Task: estimate the rev-vdW-DF2 result for a nanosheet of MgSn2O3 (Pmm2) (2 ML) (remark: doubtful).
Answer: electron affinity 2.04 eV

Task: estimate the GGA-PBEsol result for the S_P defect in rock-salt yttrium phosphide (Fm-3m) (site fraction 1/16).
Answer: density of states within about 0.4 eV of the Fermi level 0.130 states/eV per atom

Q: What does HSE give for the (11-20) surface of Ag2Cu7 (R-3) (6.8 Å film)?
A: The density of states within about 0.2 eV of the Fermi level is 0.294 states/eV per atom.

Q: What does GGA-PBEsol give for a (110)-oriented HfPdNi surface (I4mm) (6.9 Å thin film)?
A: The surface energy is 1.78 J/m².

Q: What does GGA-PBEsol give for the Cd_Zn defect (site 2 of 2) in Zr4NiZn3 (P4/mmm) (site fraction 1/12)?
A: The density of states within about 0.4 eV of the Fermi level is 0.806 states/eV per atom.

Task: estimate the r²SCAN result for the V_In^0 defect in Sc3In2AlN6 (P2/m) (pure-element reservoirs, 24-atom supercell).
Answer: formation energy 4.64 eV

Task: estimate the HSE result for La3Y2ScTe6 (P-1).
Answer: density of states within about 0.4 eV of the Fermi level 0.519 states/eV per atom

Q: What does rMS-RPBEl give for Hg substituting for In in Cs2KInCl6 (Fm-3m) (1 in 4)?
A: The calculated widest gap near the Fermi level is 3.457 eV and the calculated gap between filled and empty levels is 0.000 eV.

Task: estimate the PET-OMAD-S (machine-learned potential) result for KNaCa2Br6 (R3).
Answer: elastic constant C44 12.75 GPa, highest zone-centre vibration of the computed cell 200.6 cm⁻¹, Poisson's ratio (Hill average) 0.306, longitudinal speed of sound in a polycrystal 3.295 km/s, transverse speed of sound in a polycrystal 1.741 km/s and elastic Debye temperature 181.9 K

Task: estimate the HSE result for the v_V^0 defect in scandium vanadate (P2/c) (pure-element reservoirs, 48-atom supercell).
Answer: formation energy 16.04 eV

Task: estimate the SOGGA result for BaCa2Sn (Cmcm) (remark: doubtful: it includes the strain energy of another functional's geometry).
Answer: formation energy -0.47 eV per atom

Task: estimate the r2SCAN+SOC result for the Mo_Hf defect in ScHfIrCu (F-43m) (site fraction 1/8).
Answer: density of states within about 0.4 eV of the Fermi level 0.616 states/eV per atom

Task: estimate the SevenNet-l3i5 (machine-learned potential) result for Ti3TaRu2 (P4/mmm).
Answer: shear modulus (Hill average) 43.91 GPa, Young's modulus (Hill average) 122.8 GPa, elastic constant C11 289.8 GPa, elastic constant C12 180.3 GPa, elastic constant C13 160.2 GPa and elastic constant C33 246.6 GPa

Task: estimate the r²SCAN result for the V_Te^0 defect (site 2 of 5) in Cd2Zn4SeTe5 (P3m1) (36-atom simulation cell).
Answer: mean outward shift of the defect site's first shell of neighbours -0.053 Å and largest shift of a host atom 1.054 Å

Task: estimate the HSE result for K2HfZrO6 (Cm).
Answer: volume 14.4 Å³ per atom

Task: estimate the revPBE0 result for ScVP2O8 (C2/m).
Answer: calculated band gap 4.21 eV

Q: What does OFR2 give for the (110) surface of IrPt8 (I4/mmm) (17.6 Å film)?
A: The calculated band gap is 0.00 eV.

Task: estimate the r2SCAN+rVV10 result for a nanosheet of TiSnPtSe6 (P312) (1 layer thick).
Answer: hole mass (harmonic mean over directions) 0.276 m_e

Task: estimate the GGA-PBEsol result for a (110)-oriented InGaNAs surface (Pmc21) (9.9 Å thin film).
Answer: calculated band gap 0.64 eV

Q: What does TM give for a (110)-oriented HfNb2Mo surface (P4/mmm) (4.6 Å thin film)?
A: The work function is 4.39 eV.

Q: What does r²SCAN give for InGaTe3 (P1)?
A: The lattice constant a is 6.258 Å, the lattice constant b is 7.531 Å and the lattice constant c is 8.610 Å.

Task: estimate the MACE-MPA-0 (machine-learned potential) result for Ni3Sn (Pmmn).
Answer: volume 12.9 Å³ per atom
Measurements on Ni3Sn (Fm-3m) find a volume of 13.37 Å³/atom (diffraction).

Q: What does MACE-MPA-0 (machine-learned potential) give for CaAu2Al (R-3m)?
A: The formation energy is -0.64 eV per atom.

Task: estimate the GGA-PBEsol result for the Ca_Ti defect in tetragonal strontium titanate (I4/mcm) (site fraction 1/8) (remark: doubtful: the moment doesn't fit the electron count, so bands are partly filled on this k-mesh).
Answer: net spin moment of the cell 0.949 μB and largest spin moment on one atom 0.102 μB

Q: What does LDA+SOC give for the Ga_Ni defect (site 1 of 2) in alpha-nickel molybdate (C2/m) (site fraction 1/4)?
A: The net spin moment of the cell is 4.993 μB, the largest spin moment on one atom is 1.375 μB and the largest orbital moment on one atom, in size is 0.153 μB.

Task: estimate the PET-OMat-S (machine-learned potential) result for In4Sn4Bi3Sb (P-43m).
Answer: shear modulus (Hill average) 9.06 GPa, Young's modulus (Hill average) 24.99 GPa, highest zone-centre vibration of the computed cell 114.9 cm⁻¹, energy of mixing from InSnBi and InSnSb in the F-43m structure 4.516 meV/atom, Poisson's ratio (Hill average) 0.379 and longitudinal speed of sound in a polycrystal 2.625 km/s

Task: estimate the r2SCAN+SOC result for Ba4Zn2In (R-3m) (remark: doubtful: it includes the strain energy of another functional's geometry).
Answer: formation energy -0.23 eV per atom

Q: What does r2SCAN+rVV10 give for Al substituting for V in InVO4 (Cmcm) (1 in 6)?
A: The net spin moment of the cell is 2 μB and the largest spin moment on one atom is 0.758 μB.

Task: estimate the r²SCAN result for a neutral Zr-on-Sn antisite in Zr6CoSn2 (P-62m) (27-atom cell).
Answer: density of states within about 0.4 eV of the Fermi level 0.951 states/eV per atom

Task: estimate the r2SCAN0 result for Pd2TlSe3 (P-3m1).
Answer: calculated widest gap near the Fermi level 1.172 eV and calculated gap between filled and empty levels 1.172 eV

Q: What does HSE give for a (110)-oriented Pb4SSe2Te surface (P4/mmm) (9.2 Å thin film)?
A: The mean distance to the nearest neighbour is 2.983 Å, the distance between the film's outermost nuclei is 6.465 Å and the shortest distance between two atoms is 2.839 Å.

Task: estimate the r²SCAN result for BaCaFe2O6 (P4/mmm).
Answer: density of states within about 0.4 eV of the Fermi level 0.172 states/eV per atom, spin polarisation near the Fermi level 16.37 % and largest spin moment on one atom 3.276 μB